{"formula": "AgBiPI", "sg": "R3m", "xc": "MACE-MPA-0 (machine-learned potential)", "elastic constant C44 [GPa]": 0.74, "Poisson's ratio (Hill average)": 0.418, "longitudinal speed of sound in a polycrystal [km/s]": 1.921, "transverse speed of sound in a polycrystal [km/s]": 0.722, "elastic Debye temperature [K]": 80.12}
{"formula": "CoAl₂", "sg": "P3̄m1, #164", "xc": "SevenNet-l3i5 (machine-learned potential)", "elastic constant C44 [GPa]": 26.45, "Poisson's ratio (Hill average)": 0.393}
{"formula": "Au₂Pb", "sg": "I4₁/amd, #141", "xc": "GGA-PBEsol", "elastic constant C44 [GPa]": 29.02, "Poisson's ratio (Hill average)": 0.396, "longitudinal speed of sound in a polycrystal [km/s]": 2.951, "transverse speed of sound in a polycrystal [km/s]": 1.226, "elastic Debye temperature [K]": 149.7, "lab value": "Au2Pb (orthorhombic distorted Laves phase, Pbcn): Debye temperature = 139.6 K (single crystal, calorimetric, specific heat)"}
{"formula": "Ru₄RhCoAl₆", "sg": "P4mm, #99", "xc": "MACE-MPA-0 (machine-learned potential)", "elastic constant C44 [GPa]": 124.7, "Poisson's ratio (Hill average)": 0.235}
{"formula": "CdGa₂O₄", "sg": "R3m, #160", "xc": "MACE-MPA-0 (machine-learned potential)", "elastic constant C44 [GPa]": 24.33, "highest zone-centre vibration of the computed cell [cm⁻¹]": 662.9, "Poisson's ratio (Hill average)": 0.357, "longitudinal speed of sound in a polycrystal [km/s]": 5.279, "transverse speed of sound in a polycrystal [km/s]": 2.490, "elastic Debye temperature [K]": 359.5}
{"formula": "LuInScAlO₆", "sg": "R3, #146", "xc": "GGA-PBEsol", "elastic constant C44 [GPa]": 75.24, "highest zone-centre vibration of the computed cell [cm⁻¹]": 631.7, "energy of mixing from Lu2ScAlO6 and In2ScAlO6 in the R3 structure [meV/atom]": -0.078, "Poisson's ratio (Hill average)": 0.311, "longitudinal speed of sound in a polycrystal [km/s]": 6.465, "transverse speed of sound in a polycrystal [km/s]": 3.383}
{"formula": "PtCuSn2", "sg": "P-3m1", "xc": "MACE-MPA-0 (machine-learned potential)", "elastic constant C44 [GPa]": 26.75}
{"formula": "GaAlO₃", "sg": "R32, #155", "xc": "MACE-MPA-0 (machine-learned potential)", "elastic constant C44 [GPa]": 105.0, "Poisson's ratio (Hill average)": 0.277, "longitudinal speed of sound in a polycrystal [km/s]": 8.581, "transverse speed of sound in a polycrystal [km/s]": 4.763, "elastic Debye temperature [K]": 750.1}
{"formula": "Hf₅ZrN₆", "sg": "P6̄2m, #189", "xc": "PET-MAD-S 1.6 (machine-learned potential)", "elastic constant C44 [GPa]": 155.8, "Poisson's ratio (Hill average)": 0.177, "longitudinal speed of sound in a polycrystal [km/s]": 5.951, "transverse speed of sound in a polycrystal [km/s]": 3.729, "elastic Debye temperature [K]": 540.1}
{"formula": "MgSiN₂", "sg": "P3m1, #156", "xc": "GGA-PBE", "elastic constant C44 [GPa]": 58.85}
{"formula": "CrMoN₂", "sg": "P6₃/mmc, #194", "xc": "PET-OMat-S (machine-learned potential)", "elastic constant C44 [GPa]": 193.3, "Poisson's ratio (Hill average)": 0.268, "longitudinal speed of sound in a polycrystal [km/s]": 8.612, "transverse speed of sound in a polycrystal [km/s]": 4.851, "elastic Debye temperature [K]": 770.6}
{"formula": "bct Si", "sg": "I4/mmm", "xc": "r²SCAN", "elastic constant C44 [GPa]": 55.21}
{"formula": "Al₂NP", "sg": "R3̄m, #166", "xc": "PET-OMAD-S (machine-learned potential)", "elastic constant C44 [GPa]": 96.69, "Poisson's ratio (Hill average)": 0.345, "longitudinal speed of sound in a polycrystal [km/s]": 8.140, "transverse speed of sound in a polycrystal [km/s]": 3.956, "elastic Debye temperature [K]": 580.8}
{"formula": "SrCaF₄", "sg": "P4/mmm, #123", "xc": "PBE+D3(BJ)", "elastic constant C44 [GPa]": 26.36}
{"formula": "Cs₂RbTaO₈", "sg": "I4̄2m, #121", "xc": "MACE-MPA-0 (machine-learned potential)", "elastic constant C44 [GPa]": 13.88, "highest zone-centre vibration of the computed cell [cm⁻¹]": 820.4, "energy of mixing from Rb3TaO8 and Cs3TaO8 in the I-42m structure [meV/atom]": 3.913, "Poisson's ratio (Hill average)": 0.313, "longitudinal speed of sound in a polycrystal [km/s]": 3.355, "transverse speed of sound in a polycrystal [km/s]": 1.749}
{"formula": "Al₂AsSb", "sg": "P3m1, #156", "xc": "PET-MAD-S 1.6 (machine-learned potential)", "elastic constant C44 [GPa]": 26.83}
{"formula": "NiAuCu2In2", "sg": "P3m1", "xc": "MACE-MPA-0 (machine-learned potential)", "elastic constant C44 [GPa]": 20.20, "Poisson's ratio (Hill average)": 0.404, "longitudinal speed of sound in a polycrystal [km/s]": 3.637, "transverse speed of sound in a polycrystal [km/s]": 1.461, "elastic Debye temperature [K]": 196.1}
{"formula": "NaLiNb2O6", "sg": "R3", "xc": "MACE-MPA-0 (machine-learned potential)", "elastic constant C44 [GPa]": 17.20, "Poisson's ratio (Hill average)": 0.294, "longitudinal speed of sound in a polycrystal [km/s]": 5.215, "transverse speed of sound in a polycrystal [km/s]": 2.815, "elastic Debye temperature [K]": 402.0}
{"formula": "InCu₂Sb", "sg": "P6̄m2, #187", "xc": "PET-OMat-S (machine-learned potential)", "elastic constant C44 [GPa]": 41.09, "Poisson's ratio (Hill average)": 0.334, "longitudinal speed of sound in a polycrystal [km/s]": 3.926, "transverse speed of sound in a polycrystal [km/s]": 1.959, "elastic Debye temperature [K]": 244.7}
{"formula": "PdNi₂", "sg": "P3̄m1, #164", "xc": "PET-OMat-S (machine-learned potential)", "elastic constant C44 [GPa]": 71.10}
{"formula": "CdZnO₂", "sg": "P3m1, #156", "xc": "SevenNet-0 (machine-learned potential)", "elastic constant C44 [GPa]": 20.18, "Poisson's ratio (Hill average)": 0.390, "longitudinal speed of sound in a polycrystal [km/s]": 4.852, "transverse speed of sound in a polycrystal [km/s]": 2.061, "elastic Debye temperature [K]": 283.7}
{"formula": "CaAl₂PbSi", "sg": "P3m1, #156", "xc": "PET-OMAD-S (machine-learned potential)", "elastic constant C44 [GPa]": 14.41}
{"formula": "CdHfCl₆", "sg": "R3, #146", "xc": "MACE-MPA-0+D3(BJ) (machine-learned potential)", "elastic constant C44 [GPa]": 5.22, "Poisson's ratio (Hill average)": 0.264}
{"formula": "In₄Y₂ScAlN₈", "sg": "P3m1, #156", "xc": "PET-OMat-S (machine-learned potential)", "elastic constant C44 [GPa]": 45.02, "highest zone-centre vibration of the computed cell [cm⁻¹]": 700.9}
{"formula": "Ba₂CoNiO₅", "sg": "P4/mmm, #123", "xc": "SevenNet-0 (machine-learned potential)", "elastic constant C44 [GPa]": 48.00, "highest zone-centre vibration of the computed cell [cm⁻¹]": 516.4, "Poisson's ratio (Hill average)": 0.334, "longitudinal speed of sound in a polycrystal [km/s]": 4.976, "transverse speed of sound in a polycrystal [km/s]": 2.484, "elastic Debye temperature [K]": 342.4}
{"formula": "LuY₂Ni₃Sb₃", "sg": "P3m1, #156", "xc": "PET-OMat-S+D3(BJ) (machine-learned potential)", "elastic constant C44 [GPa]": 77.63, "Poisson's ratio (Hill average)": 0.230, "longitudinal speed of sound in a polycrystal [km/s]": 4.953, "transverse speed of sound in a polycrystal [km/s]": 2.934, "elastic Debye temperature [K]": 354.9}
{"formula": "CdZn2SeTe2", "sg": "P3m1", "xc": "Stillinger-Weber (force field)", "elastic constant C44 [GPa]": 23.82, "Poisson's ratio (Hill average)": 0.314, "longitudinal speed of sound in a polycrystal [km/s]": 3.903, "transverse speed of sound in a polycrystal [km/s]": 2.033, "elastic Debye temperature [K]": 222.9}
{"formula": "chalcopyrite CdGeAs₂", "xc": "SevenNet-0 (machine-learned potential)", "elastic constant C44 [GPa]": 14.87, "Poisson's ratio (Hill average)": 0.385, "longitudinal speed of sound in a polycrystal [km/s]": 3.511, "transverse speed of sound in a polycrystal [km/s]": 1.518, "elastic Debye temperature [K]": 171.4, "lab value": "C44 = 42.1 GPa (chalcopyrite, single crystal, 290 K, ultrasonic wave velocity), Poisson's ratio = 0.32, longitudinal speed of sound = 3.78 km/s, Debye temperature = 241 K (chalcopyrite, calorimetric, 0 K value, low-temperature specific heat)"}
{"formula": "GeBi₂Te₄", "sg": "R3m, #160", "xc": "LDA", "elastic constant C44 [GPa]": 37.44, "Poisson's ratio (Hill average)": 0.236}
{"formula": "LuGe₂NbO₈", "sg": "I4̄m2, #119", "xc": "GGA-PBE", "elastic constant C44 [GPa]": 75.08, "highest zone-centre vibration of the computed cell [cm⁻¹]": 855.9, "Poisson's ratio (Hill average)": 0.309, "longitudinal speed of sound in a polycrystal [km/s]": 6.792, "transverse speed of sound in a polycrystal [km/s]": 3.572, "elastic Debye temperature [K]": 518.8}
{"formula": "Ga₂AsBi", "sg": "P3m1, #156", "xc": "PET-OMat-S (machine-learned potential)", "elastic constant C44 [GPa]": 12.34, "Poisson's ratio (Hill average)": 0.313, "longitudinal speed of sound in a polycrystal [km/s]": 3.320, "transverse speed of sound in a polycrystal [km/s]": 1.732, "elastic Debye temperature [K]": 188.5}
{"formula": "In₂Ga₄As₅Sb", "sg": "P3m1, #156", "xc": "PET-OMat-S (machine-learned potential)", "elastic constant C44 [GPa]": 25.55, "Poisson's ratio (Hill average)": 0.267, "Vickers hardness (empirical estimate) [GPa]": 4.165}